First-principles data

monoclinic Ag2Cd2P3S9 (C2)
functional: HSE06
average volume per atom: 24.3 Å³ per atom

orthorhombic Fe2AlB2 (Pbam)
functional: r2SCAN
modulus of rigidity (G): 166 GPa
E: 407 GPa
measured: Fe2AlB2 (Cmmm): shear modulus = 107.7 GPa (298 K, mechanical resonance), Young's modulus = 264.5 GPa (298 K, mechanical resonance)

rhombohedral Na8Bi3Nb5O24 (R3)
functional: HSE06
calculated band gap: 3.24 eV

tetragonal Mg4Rh5Hg2 (I4/mmm)
functional: r2SCAN
average volume per atom: 15.9 Å³ per atom

AgZnSiO2(BO3) (I-4)
functional: PBEsol
net spin moment: 0.00 μB per atom

orthorhombic La3NbO7 (Cmcm), ion: O, by: vacancy, directions: 1
functional: HSE06 (on a learned potential's structures, which DFT didn't relax again where its forces were small, with any size correction from that potential's own relaxations, and in HSE06's lattice)
remark: here with no correction for the supercell's size
activation energy for oxygen migration by the vacancy mechanism along the most favourable path, calculated with HSE06: 0.84 eV

Tl2ZnCl4 (Pnma)
functional: HSE06
calculated smallest direct band-gap energy E_g,dir: 5.05 eV
calculated energy gap including spin-orbit interaction: 4.70 eV

TaMnCo2 (Fm-3m)
functional: r2SCAN
transport spin polarization (negative if minority spins dominate): 90 %
minimum directional plasma frequency: 4.14 eV
ω_p (maximum over directions): 4.14 eV
ρλ product: 13.4 10⁻¹⁶ Ω m²
ρλ along the best axis: 13.4 10⁻¹⁶ Ω m²
(ρλ)_max (worst axis): 13.4 10⁻¹⁶ Ω m²

hexagonal ScNiAl (P-62m), (10-11)-oriented surface, spin polarization neglected
functional: r2SCAN
surface energy σ: 1.77 J/m^2

cubic CaHfO3 (Im-3)
functional: HSE06
calculated smallest direct band-gap energy E_g,dir: 5.98 eV

hexagonal CsSmS2 (P6_3/mmc)
functional: the study of doping limits (r²SCAN, against HSE06's band edges)
p-type Fermi-level pinning energy above the valence-band maximum: 0.00 eV
CBM energy minus n-type Fermi-level pinning energy: -0.89 eV

orthorhombic Sr2Mn2O5 (Pbam)
functional: r2SCAN
mass per unit volume: 5.41 g cm⁻³
energy relative to competing phases: -27 meV atom⁻¹
cohesive energy: 5.33 eV per atom

BaAg2SiSe4 (I-42m)
functional: r2SCAN
optical dielectric constant calculated with r2SCAN: 6.63

CaLaMgPN4 (I-4)
functional: r2SCAN
ΔH_f: -1.20 eV per atom

monoclinic ScTa2S4 (P2_1/m)
functional: r2SCAN
modulus of rigidity (G): 52 GPa
E: 130 GPa

orthorhombic TaSeBr (Pmn2_1)
functional: vdW-DF-cx
calculated band gap: 0.00 eV

cubic Sr3SbBr3 (I4_132)
functional: r²SCAN+rVV10
mass per unit volume: 3.95 g cm⁻³
energy relative to competing phases: 30 meV atom⁻¹
cohesive energy: 3.87 eV per atom

tetragonal Sr3Ga2O5Cl2 (I4/mmm)
functional: HSE06
calculated smallest direct band-gap energy E_g,dir: 4.34 eV
calculated energy gap including spin-orbit interaction: 3.65 eV
mass per unit volume: 4.92 g cm⁻³
energy relative to competing phases: 67 meV atom⁻¹

hexagonal IrBe (P-6m2)
functional: r2SCAN
ΔH_f: -0.46 eV per atom

Mg2ZnO3 (Cmc21)
functional: r²SCAN+rVV10
net spin moment: 0.00 μB per atom

γ-Si3N4
functional: r2SCAN
mass per unit volume: 4.03 g cm⁻³
energy relative to competing phases: 161 meV atom⁻¹
cohesive energy: 5.86 eV per atom
measured: density = 3.93 g/cm³ (γ, structural data); Si3N4 (α, P31c): cohesive energy = 3993.2 kJ/mol

tetragonal CuHg2BS4 (I-4)
functional: r2SCAN
mass per unit volume: 6.53 g cm⁻³
energy relative to competing phases: 35 meV atom⁻¹
cohesive energy: 3.15 eV per atom

Gd3O(CO3)3(OH) (C2), site: Gd6
functional: r²SCAN+U, at the ground state's structure
predicted Ce³⁺ 5d level position below the host CBM: 0.70 eV

ThBi2 (P4/nmm)
functional: r²SCAN+rVV10
ΔH_f: -0.69 eV per atom

monoclinic Mn2CrSbO6 (P2_1)
functional: r²SCAN+U
compression modulus: 154 GPa

rhombohedral La7MgMn4Fe3O24 (R3)
functional: r²SCAN+U
net spin moment: 0.69 μB per atom

monoclinic CaBAsO5 (P2_1/c)
functional: DD-RSH-CAM with spin-orbit coupling
calculated bandgap difference (lowest direct − fundamental, DD-RSH-CAM): 0.15 eV

hexagonal Ba2Mg2CuP3 (P6_3/mmc)
functional: HSE06
calculated smallest direct band-gap energy E_g,dir: 1.63 eV

hexagonal LaMg15Hf15VB64 (P6/mmm)
functional: r2SCAN
average volume per atom: 9.9 Å³ per atom

orthorhombic Mg5Cr7O16 (C222_1)
functional: r²SCAN+U
modulus of rigidity (G): 79 GPa
E: 208 GPa

orthorhombic LaFe2AsN (Cmcm)
functional: r2SCAN
average volume per atom: 15.5 Å³ per atom

monoclinic NaMgScMoO6 (C2), element: O
functional: r2SCAN
surface oxygen vacancy formation energy: 4.20 eV